Computed values

HfSiO4 (Cmmm) | LDA | total (electronic + ionic) dielectric constant: 20.7; vs measured: HfSiO4 (amorphous): static permittivity = 15
hexagonal LiO (P63/mmc) | GGA-PBEsol | total (electronic + ionic) dielectric constant: 9.0
elpasolite Cs2LiLaCl6 (Fm-3m), +2.25% shear strain between [001] and [110] | GGA-PBEsol | total (electronic + ionic) dielectric constant: 11.4
BaCdPF (P4/nmm, No. 129), biaxially strained by +3% in the (001) plane | LDA (remark: doubtful) | total (electronic + ionic) dielectric constant: 19.7
ScGaAl$_2$N$_4$ (P$\bar{4}$2m, No. 111), +1.6% biaxial strain parallel to (001), zero out-of-plane strain | GGA-PBEsol | total (electronic + ionic) dielectric constant: 10.9
t-Se, biaxially strained by -1% in the (11$\bar{2}$0) plane | PBE+D3(BJ) (remark: doubtful) | total (electronic + ionic) dielectric constant: 26.3; vs measured: unstrained Se (trigonal, P3121): static permittivity = 8.5
orthorhombic PbF$_2$, biaxially strained by +2.4% in the (001) plane | GGA-PBEsol | total (electronic + ionic) dielectric constant: 47.8; vs measured: unstrained PbF2 (phase not stated): static permittivity = 26.3 (298 K)
wurtzite BN, biaxially strained by +3% in the (0001) plane | GGA-PBEsol | total (electronic + ionic) dielectric constant: 7.1; vs measured: unstrained BN (hexagonal, P63/mmc): static permittivity = 4.08 (ceramic, 298 K, at 1 MHz)
zinc-blende CdTe (F$\bar{4}$3m, No. 216), +1% uniaxial deformation along [111] | GGA-PBEsol (remark: doubtful) | total (electronic + ionic) dielectric constant: 12.5; vs measured: unstrained CdTe (zincblende, F-43m): static permittivity = 10.2 (300 K)
CdCl$_2$ (R$\bar{3}$m, No. 166), biaxially strained by -1% in the (0001) plane | r2SCAN+D3(BJ)-ATM | total (electronic + ionic) dielectric constant: 6.3
TaNbO$_5$ (Pmc2$_1$, No. 26), biaxially strained by -1.2% in the (010) plane | GGA-PBEsol | total (electronic + ionic) dielectric constant: 15.3
CdZn$_3$S$_4$ (P3m1, No. 156), biaxially strained by +0.75% in the (10$\bar{1}$0) plane | GGA-PBE | total (electronic + ionic) dielectric constant: 9.7
YAlO$_3$ (Imma, No. 74), [001] axis strained by +1.5%, remaining dimensions unchanged | GGA-PBEsol | total (electronic + ionic) dielectric constant: 24.3; vs measured: unstrained YAlO3 (Pnma): static permittivity = 16 (298 K)
rock-salt AgCl, biaxially strained by -3% in the (110) plane | GGA-PBE | total (electronic + ionic) dielectric constant: 15.9; vs measured: unstrained AgCl (rock salt (B1), Fm-3m): static permittivity = 12.3 (at 1 MHz)
Cd$_2$SeS (Pmn2$_1$, No. 31), biaxially strained by +0.5% in the (001) plane | GGA-PBE (remark: doubtful) | total (electronic + ionic) dielectric constant: 11.6
layered hexagonal AlN (P6$_3$/mmc, No. 194), initial space group P63/mmc | GGA-PBE (remark: doubtful) | total (electronic + ionic) dielectric constant: 29.1; vs measured: AlN (P63mc): static permittivity = 8.7 (ceramic, 298 K, at 1 kHz)
wurtzite SnC (P6$_3$mc, No. 186), biaxially strained by -0.75% in the (0001) plane | GGA-PBE (remark: doubtful) | total (electronic + ionic) dielectric constant: 13.9
zinc-blende SiC | GGA-PBEsol | total (electronic + ionic) dielectric constant: 10.4; vs measured: static permittivity = 10 (3C)
LaOCl (P4/nmm, No. 129), lattice parameters set to YOCl values | GGA-PBE | total (electronic + ionic) dielectric constant: 11.7; vs measured: LaOCl (P4/nmm): static permittivity = 10.8 (nanostructure, along c)
Sc$_2$InN$_3$ (Immm, No. 71) | GGA-PBE | total (electronic + ionic) dielectric constant: 49.1
diamond (C), [110] axis strained by -1.5%, remaining dimensions unchanged | GGA-PBEsol | total (electronic + ionic) dielectric constant: 5.9; vs measured: unstrained C (diamond, Fd-3m): static permittivity = 5.68
perite PbBiO$_2$Cl | GGA-PBEsol | total (electronic + ionic) dielectric constant: 26.9
enargite-type Cu$_3$PS$_4$ | r²SCAN | total (electronic + ionic) dielectric constant: 9.9
rock-salt LiF | GGA-PBE | total (electronic + ionic) dielectric constant: 10.3; vs measured: static permittivity = 8.9 (table mostly at 300 K)